First-principles data

[r2SCAN+U] monoclinic Cr2F6In (space group C2, monoclinic): 5s-projected electron count per In site in the occupied bands = 1.9, In 5s-band center vs. VBM (occupied states) = -2.31 eV, 5p-projected electron count per In site in the occupied bands = 0.4, In 5p-band center vs. VBM (occupied states) = -5.82 eV, 3d-projected electron count per Cr site in the occupied bands = 4.1, Cr 3d-band center vs. VBM (occupied states) = -2.95 eV
[DFT-r2SCAN] orthorhombic CoFe3 (space group Cmcm, orthorhombic): real dielectric function ε_1(633 nm) = -1.4, absorptive part ε_2 of the complex permittivity for 633 nm light = 20
[r2SCAN+rVV10] rhombohedral CdHgI2 (space group R3m, rhombohedral): calculated minimum direct band gap = 2.32 eV, calculated band gap with SOC = 2.09 eV
[DFT-HSE06] tetragonal F6Fr2PdRb (space group I4/mmm, tetragonal): calculated minimum direct band gap = 2.93 eV
[r2SCAN+U] orthorhombic MoNd3O7 (space group P212121, orthorhombic): B/G = 1.92, P-wave velocity V_P = 5.50 km s⁻¹, shear-wave speed c_s = 3.05 km s⁻¹, mean sound speed = 3.40 km s⁻¹, Debye temperature = 417 K, lower limit of lattice thermal conductivity = 1.1 W/m·K
[r2SCAN+rVV10] triclinic C10H18Cl3EuN2O5 (space group P-1, triclinic): μ_0M = 0.17 T
[DFT-r2SCAN] tetragonal InPtRhTi (space group I-4m2, tetragonal): electric field gradient V_zz at In = 1.18 ×10²¹ V/m², In-site field-gradient asymmetry parameter = 0.00, magnitude of the In quadrupole coupling constant = 22.0 MHz, highest NQR transition frequency for In = 3.67 MHz
[DFT-r2SCAN] tetragonal CrPd2Pt5 (space group I4/mmm, tetragonal): average Bader charge of Cr = 1.22 e, average Bader charge of Pd = 0.09 e, average Bader charge of Pt = -0.28 e
[DFT-r2SCAN] rhombohedral AlFe3Ga (space group R-3m, rhombohedral): electric field gradient V_zz at Al = 4.10 ×10²¹ V/m², Al-site field-gradient asymmetry parameter = 0.00, magnitude of the Al quadrupole coupling constant = 14.5 MHz, highest NQR transition frequency for Al = 4.36 MHz
[DFT-r2SCAN] trigonal CaMg5P4 (space group P-3m1, trigonal): energy separation between the two highest valence bands = 0.23 eV
[r2SCAN+rVV10] hexagonal AsNi2Te2 (space group P63/mmc, hexagonal): average Bader charge of Ni = 0.07 e, average Bader charge of As = -0.10 e, average Bader charge of Te = -0.02 e
[DFT-HSE06] monoclinic Ac2HfS6Tl2 (space group C2/m, monoclinic): calculated VBM–CBM gap = 2.30 eV
[r2SCAN+U] orthorhombic N2NiO6 (space group Pmn21, orthorhombic): average volume per atom = 12.9 Å³ per atom; vs measured: N2NiO6 (Pa-3): volume = 10.85 Å³/atom (diffraction)
[r2SCAN+U] trigonal CrHoO6Te (space group P-31c, trigonal): electric field gradient V_zz at O = 9.74 ×10²¹ V/m², O-site field-gradient asymmetry parameter = 0.73, magnitude of the O quadrupole coupling constant = 6.03 MHz, highest NQR transition frequency for O = 1.67 MHz
[DFT-HSE06] trigonal AgCl6RbZr (space group P-31c, trigonal): calculated minimum direct band gap = 3.84 eV, calculated band gap with SOC = 3.79 eV
[DFT-r2SCAN] cubic Cr4CuMgSe8 (space group F-43m, cubic): average Bader charge of Cu = 0.50 e, average Bader charge of Mg = 1.64 e, average Bader charge of Cr = 1.27 e, average Bader charge of Se = -0.90 e